Crystal & Symmetry & Case & expt. & Theory & Result \\
\hline
HfIrB & P2$_1$3 & no spin & - & PBE & calculated band gap 0.00 eV \\
Mn$_6$Au$_2$Sn & P4/nmm & - & - & r²SCAN & maximum local magnetic moment 4.02 μ_B; magnetization 0.00 T; unsigned degree of spin polarisation at E$_F$ 0.0 %; magnetic energy difference ΔE = E$_{other}$ − E$_{FM}$ (lowest-energy other order) -271.9 meV per magnetic atom \\
half-Heusler LiMgBi & - & - & band gap 0.4 eV (antifluorite type) & HSE06 & calculated minimum direct band gap 0.69 eV \\
Y3Pb & Pm-3m & - & - & r²SCAN & B$_0$ 49 GPa \\
CsNa5As2 & P3m1 & - & - & r²SCAN+rVV10 & formation energy -0.49 eV per atom \\
CaRh$_3$B$_2$ & P6/mmm & - & - & r²SCAN & density 7.88 g/cm^3; energy above the convex hull of competing phases -9 meV atom⁻¹; atomization energy per atom 5.80 eV per atom; N(E$_F$) 0.18 per eV per atom \\
MnAcO$_3$ & Pm$\bar{3}$m & - & - & r²SCAN & formation energy -3.02 eV per atom \\
Ti$_2$NiB$_2$ & Immm & - & - & r²SCAN & formation energy -0.72 eV per atom \\
Pd3PbBiS2 & R-3m & - & - & r²SCAN & volume 20.7 Å3/atom \\
Cs2NbSBr5 & I4mm & - & - & r²SCAN & formation energy -1.55 eV per atom \\
LuPdP & P$\bar{6}$2m & - & - & r²SCAN & net spin moment 0.00 μB per atom \\
Nb$_2$ClF$_7$ & Cm & - & - & r²SCAN+rVV10 & volume 15.8 Å3/atom \\
Ta$_6$Os$_2$PdSe & P4/nmm & - & - & PBE & volume 17.7 Å3/atom \\
Pt7In & Fm-3m & - & - & r²SCAN & elastic shear modulus 56 GPa; tensile modulus 156 GPa \\
NaLiLu$_2$O$_4$ & R3m & compare: mixture & - & BEEF-vdW against the same mixture & reaction energy for formation from competing phases with the BEEF-vdW functional 37 meV atom⁻¹ \\
Na$_2$CuF$_4$ & P2$_1$/c & - & - & r²SCAN & density 3.66 g/cm^3; energy above the convex hull of competing phases -16 meV atom⁻¹; atomization energy per atom 3.88 eV per atom \\
Fe3MoO6 & P-1 & - & - & r²SCAN+U & formation energy -1.71 eV per atom \\
SrSn2P2 & P63/mmc & - & - & r²SCAN & net spin moment 0.00 μB per atom \\
VGa & P4/mmm & - & - & r²SCAN & net spin moment 0.00 μB per atom \\
TlCu$_2$VO$_4$ & P4$_2$/m & - & - & r²SCAN & volume 20.2 Å3/atom \\
rhombohedral perovskite cesium germanium bromide & - & - & - & HSE06 & calculated band gap 1.53 eV \\
Rb$_2$MnBr$_6$ & Fm$\bar{3}$m & - & - & r²SCAN+rVV10 & volume 30.2 Å3/atom \\
Li$_2$NiH$_6$ & Fm$\bar{3}$m & - & - & r²SCAN & density 2.02 g/cm^3; energy above the convex hull of competing phases 4 meV atom⁻¹; atomization energy per atom 2.68 eV per atom \\
Ba3SiO & Pnma & - & band gap 0.62 eV (orthorhombic inverse perovskite, ceramic, 300 K, diffuse reflectance) & HSE06 & calculated band gap 0.66 eV \\